First-principles data

[HSEsol] α-cristobalite SiO2 (P43212), at 2.5 GPa: calculated direct band gap = 7.475 eV; vs expt.: SiO2 (P42/mnm) at ambient pressure: optical gap = 8.75 eV (single crystal, 290 K, optical absorption threshold)
[PBE] SnZrSe4 (P-4m2), at 4 GPa: relative change in volume ΔV/V_0 = -6.178 %
[PBE] HfTi3Si2Ge2 (Pmm2): V/N = 16.3 Å³/atom
[PBE] Al2GaInO6 (R3), ε = +3% along [11-20], all other strain components zero: m_e* = 0.28 m₀
[r2SCAN] Ti2ZrBa3O9 (P4mm), +1% strain applied along the [001] axis: V/N = 13.6 Å³/atom
[SevenNet-l3i5 (machine-learned potential)] Ge5S3Te2 (R-3m) (remark: without LO-TO splitting): highest optical phonon frequency at Γ = 258 1/cm
[WC] TlSe-type In0.5Ga0.5Se: formation enthalpy = -0.47 eV/atom
[r2SCAN] CaLiBr3 (Pm-3m): density = 2.654 g/cm³, average nearest-neighbor distance ⟨d_NN⟩ = 3.054 Å, a-axis lattice constant = 5.640 Å, ⟨d⟩ from the Li site to its 12 NNs = 3.988 Å
[PET-MAD-S 1.6 (machine-learned potential)] ZrRbCsF6 (P-3m1), P-3m1 ordering, 0% unlike pairs: V/N = 18.4 Å³/atom
[r2SCAN] NiClI (R3m), at 2 GPa: largest on-site spin moment = 1.474 Bohr magnetons
[PBE+D3(BJ)] NaPBr4 (Cmcm), in the NaBBr4 lattice: average nearest-neighbor distance ⟨d_NN⟩ = 2.495 Å, ⟨d⟩ from the P site to its 4 NNs = 2.414 Å
[PBEsol] Sn2Ni2La (I4/mmm): DOS near E_F (about ±0.2 eV) = 0.758 states/eV per atom
[PBEsol] RePC (Pmm2): DOS near E_F (about ±0.2 eV) = 0.332 states/eV per atom
[PET-OMat-S (machine-learned potential)] CaMn2SbBi (P3m1), +1.6% strain applied along the [11-20] axis: V/N = 27.5 Å³/atom
[PBEsol] InScO3 (R3c): lowest zone-center optical phonon frequency (negative if imaginary) = 140.8 1/cm, ε_∞ (isotropic average) = 4.800, orientationally averaged refractive index in the long-wavelength limit = 2.191, optical anisotropy Δn (n_e − n_o) = -0.070
[PBE] TiZrPb2O6 (Pmm2): lowest zone-center optical phonon frequency (negative if imaginary) = 45.87 1/cm